Calculated properties

- Sr2ZrTiO6 (P4/mmm): r2SCAN+rVV10 ΔEf -3.54 eV atom⁻¹
- TiReS3Te (P3m1): PET-OMat-S (machine-learned potential) (remark: doubtful: it includes the strain energy of another functional's geometry) ΔEf -0.55 eV atom⁻¹
- trigonal HfSeS (P3̄m1, #164), ε_biax = +3% in the (0001) plane: PET-MAD-S 1.6+D3(BJ) (machine-learned potential) lowest optical phonon frequency at Γ (imaginary shown as negative) 14.10 cm⁻¹
- orthorhombic K₂MnPI (Ima2, #46): PBE (remark: not the ground state) ΔEf -0.57 eV atom⁻¹
- cubic Sc₃PbC (Pm3̄m, #221): r²SCAN Poisson's ratio νH in the Hill approximation 0.184, longitudinal sound velocity vl (polycrystalline) 5.845 km/s, aggregate shear-wave velocity VS 3.638 km/s, θD from the mean sound velocity 448.2 K
- hexagonal ScIn₃C₃ (P6̄m2, #187): PET-OMat-S (machine-learned potential) (remark: without LO-TO splitting) maximum zone-center phonon frequency (no LO-TO splitting) 508 cm⁻¹
- monoclinic Zr₃TiSi₄ (Pm, #6): r²SCAN shortest Si nearest-neighbour distance 2.435 Å, distance from silicon to the furthest atom in its first coordination sphere 2.949 Å
- rhombohedral Cu₂Zn₃O₅ (R3m, #160): PBEsol ΔEf -1.06 eV atom⁻¹
- SnSe, 2D form: PW91 (remark: doubtful: the cell's symmetry or starting geometry may have kept it from a lower structure) computed E_gap 0.77 eV
- Sn₂SSe, 2D form, lattice parameters set to Ge₂SSe values: PBEsol average electron effective mass 1.60 m_0
- ZrVS4 (P-3m1): LDA largest local spin magnetic moment μ_spin 0.995 μB
- cubic PbTiO3 (Pm-3m): PBEsol (remark: without LO-TO splitting) maximum zone-center phonon frequency (no LO-TO splitting) 485 cm⁻¹; vs expt.: PbTiO3 (tetragonal perovskite, P4mm): highest zone-centre phonon 626.8 cm⁻¹ (ceramic, 300 K, unpolarised Raman)
- monoclinic Fe₂GaN (P2₁, #4): PET-OMat-S (machine-learned potential) volume 11.0 Å^3/atom
- Pb3CdSn2S6 (Cmmm), +1.5% biaxial strain in the (100) plane: r²SCAN strain energy 4.487 meV/atom, average of the two in-plane principal stresses (tension taken as positive) 1.899 GPa
- rock-salt GdN, ε_biax = +0.5% in the (110) plane: PBE lowest optical phonon frequency at Γ (imaginary shown as negative) 101.7 cm⁻¹
- orthorhombic Na₂GeO₃ (Cmc2₁, #36), P = 20 GPa: AM05 computed E_gap 3.01 eV
- CrAlC (R-3m): revTPSS (remark: doubtful: it includes the strain energy of another functional's geometry) ΔEf 0.48 eV atom⁻¹
- In2GaAl2As5 (R3m), -2% biaxial strain in the (11-20) plane: PBEsol εzz (z normal to the (112̄0) plane) 1.457 %
- rock-salt PbTe (Fm-3m): PET-MAD-S 1.6 (machine-learned potential) (remark: without LO-TO splitting) maximum zone-center phonon frequency (no LO-TO splitting) 34 cm⁻¹; vs expt.: highest zone-centre phonon 31.46 cm⁻¹ (rocksalt, 296 K, inelastic neutron scattering)
- monoclinic PtNi₃SiGe₃ (Pm, #6): SevenNet-l3i5 (machine-learned potential) (remark: without LO-TO splitting) maximum zone-center phonon frequency (no LO-TO splitting) 315 cm⁻¹
- orthorhombic RuPdNiSi₆ (Imm2, #44): r²SCAN electronic density of states near the Fermi level (within about 0.2 eV) 0.226 states/eV per atom
- trigonal MgZn₂O₃ (P3m1, #156), P3m1 ordered phase, 17% dissimilar pairs: PBEsol volume 11.8 Å^3/atom
- tetragonal NaBiO₂ (P4mm, #99): optB88-vdW volume 15.6 Å^3/atom; vs expt.: NaBiO2 (C2/c): volume 15.60 Å³/atom (diffraction)
- trigonal CdHgZnTe₃ (P3m1, #156): PBE cell parameter a 4.587 Å, c-axis lattice parameter 11.26 Å, D_calc 6.163 g/cm^3, mean nearest-neighbour (NN) spacing 2.774 Å
- monoclinic ZrPtS₄ (P2/m, #10), ε_biax = -1.6% in the (100) plane: PBE+D3(BJ) volume 19.3 Å^3/atom
- spinel CoNi2S4 (Fd-3m), +1.2% biaxial strain in the (001) plane: PBE electronic density of states near the Fermi level (within about 0.4 eV) 0.530 states/eV per atom
- monoclinic In₃Ga₂AlP₆ (Cm, #8), +2.25% biaxial strain in (001), no Poisson relaxation: HSE06@PBE computed E_gap 1.67 eV
- tetragonal RuCu₂Al₆ (I4/mmm, #139): LDA ΔEf -0.24 eV atom⁻¹
- tetragonal NiGaSn (I4mm, #107): PET-OMat-S (machine-learned potential) lowest optical phonon frequency at Γ (imaginary shown as negative) 30.89 cm⁻¹
- trigonal LaBiLu₂O₆ (P3̄m1, #164): PBE D_calc 8.184 g/cm^3, mean nearest-neighbour (NN) spacing 2.224 Å, cell parameter a 3.770 Å, c-axis lattice parameter 13.09 Å, mean Lu-site bond distance (CN = 2) 2.167 Å
- LuInGaAlO6 (Cm), +2.4% uniaxial strain along [010], other dimensions held: PBE (remark: doubtful) hole eff. mass (directional harmonic avg.) 2.463 m_0
- c-BN: AM05 (remark: without LO-TO splitting) maximum zone-center phonon frequency (no LO-TO splitting) 1052 cm⁻¹; vs expt.: highest zone-centre phonon 1055 cm⁻¹ (zinc blende, UV Raman)